Simulation summary

DFT-r2SCAN gives In<sub>3</sub>Al<sub>2</sub>As<sub>2</sub>Sb<sub>3</sub> (R3m) (-1% biaxial strain in the (0001) plane) a unit-cell parameter a of 4.340 Å, a length of lattice vector c of 54.51 Å, a calculated density of 5.118 g/cm^3, an average nearest-neighbor distance of 2.650 Å, a d<sub>min</sub>(Sb–first shell) of 2.661 Å and a maximum distance from Sb to its first-shell neighbors of 2.803 Å.

DFT-HSE06 gives InYS<sub>2</sub> (Cmme) (remark: doubtful: it includes the strain energy of another functional's geometry) a ΔH<sub>f</sub> of -1.32 eV/atom.

AM05 gives LiRu3C (Pm-3m) (on the lattice of LiFe3C) a DOS near E<sub>F</sub> (about ±0.2 eV) of 0.973 states/eV per atom.

DFT-r2SCAN gives Cd<sub>4</sub>SnSiO<sub>8</sub> (P2/m) (at 4.5 GPa) (remark: doubtful) a directionally averaged hole effective mass (harmonic mean) of 5.185 m₀.

PET-OMat-S+D3(BJ) (machine-learned potential) predicts that GaCl<sub>3</sub> (P2<sub>1</sub>/c) (at 8 GPa) has a mean atomic volume of 19.6 Å3/atom. Experimentally, GaCl3 (C2/m) at ambient pressure has a volume of 29.31 Å³/atom (diffraction).

DFT-r2SCAN predicts that Sr<sub>2</sub>Sc<sub>2</sub>O<sub>5</sub> (P4/mmm) (-0.75% biaxial strain in the (100) plane) has a mean atomic volume of 14.3 Å3/atom.

SCAN+rVV10 gives C40 CrSi2 (P6222) a mean atomic volume of 11.5 Å3/atom. In the lab, CrSi2 (P6222) shows a volume of 12.02 Å³/atom (diffraction).

DFT-HSE06 gives Ni<sub>2</sub>Se (Cmcm) (-2% uniaxial strain along [001]) a calculated VBM–CBM gap of 0.00 eV.

DFT-HSE06 predicts that KCO<sub>2</sub>H (Cmcm) (-2% biaxial strain in the (100) plane) has a calculated VBM–CBM gap of 6.26 eV.

DFT-HSE06 gives Cs<sub>2</sub>FeSe<sub>2</sub>O<sub>6</sub> (R-3m) a calculated VBM–CBM gap of 3.56 eV.

DFT-PBEsol predicts that FeBSi (C2/m) has a DOS near E<sub>F</sub> (about ±0.2 eV) of 0.324 states/eV per atom, a spin polarization near the Fermi level of -54.87 % and a largest on-site spin moment of 0.584 μB.

r2SCAN+rVV10 predicts that Si<sub>2</sub>C<sub>3</sub> (R3m) (at 2 GPa) has an average nearest-neighbor distance of 1.725 Å, a d<sub>min</sub>(C–first shell) of 1.540 Å and a maximum distance from C to its first-shell neighbors of 1.887 Å.

DFT-PBEsol predicts that MoRu<sub>2</sub>Co (Cmcm) has a ΔH<sub>f</sub> of -0.09 eV/atom.

DFT (LDA) gives InSbSSe<sub>2</sub> (P3m1) (+0.5% uniaxial strain along [11-20]) a mean atomic volume of 23.9 Å3/atom.

DFT-r2SCAN gives HfSnO4 (P-4m2) (at 6 GPa) a directionally averaged hole effective mass (harmonic mean) of 1.593 m₀.

DFT-PBEsol predicts that Ti4MoAl3 (P4/mmm) (on the lattice of Ti4MoRu3) has a calculated VBM–CBM gap of 0.00 eV.

rVV10 gives C2H6Se2 (P212121) a directionally averaged hole effective mass (harmonic mean) of 1.867 m₀.

DFT-r2SCAN predicts that MnRh<sub>2</sub>In (P4/mmm) has a wavenumber of the lowest-lying optical phonon at the Brillouin zone centre (negative if imaginary) of 138.6 1/cm.

GW (G0W0@r2SCAN) predicts that cubic BiInCs2I6 (Fm-3m) has a calculated VBM–CBM gap of 0.96 eV.

DFT-PBEsol predicts that PtNi<sub>3</sub>S<sub>6</sub> (R-3) (R-3 order with 12% unlike pairs) has a DOS near E<sub>F</sub> (about ±0.4 eV) of 0.563 states/eV per atom and an energy relative to the R3 ordering of 8.704 meV atom⁻¹.

WC gives Cs<sub>2</sub>NaGaBr<sub>6</sub> (Fm-3m) (remark: doubtful) a directionally averaged hole effective mass (harmonic mean) of 1.171 m₀.

DFT-HSE06 gives Cs2InCrCl6 (Fm-3m) (remark: not the ground state) a calculated density of 3.414 g/cm^3, an average nearest-neighbor distance of 2.726 Å, a unit-cell parameter a of 10.79 Å and an average Cl-site bond length (first coordination sphere) of 2.368 Å.

DFT-r2SCAN gives Rb<sub>3</sub>SbF<sub>6</sub> (R3) (+1% biaxial strain in the (0001) plane) a strain-induced change in total energy of 0.480 meV atom⁻¹ and a mean biaxial stress (tension positive) of 0.603 GPa.

AM05 gives TiTa<sub>4</sub>Mo (F-43m) a DOS near E<sub>F</sub> (about ±0.2 eV) of 1.271 states/eV per atom.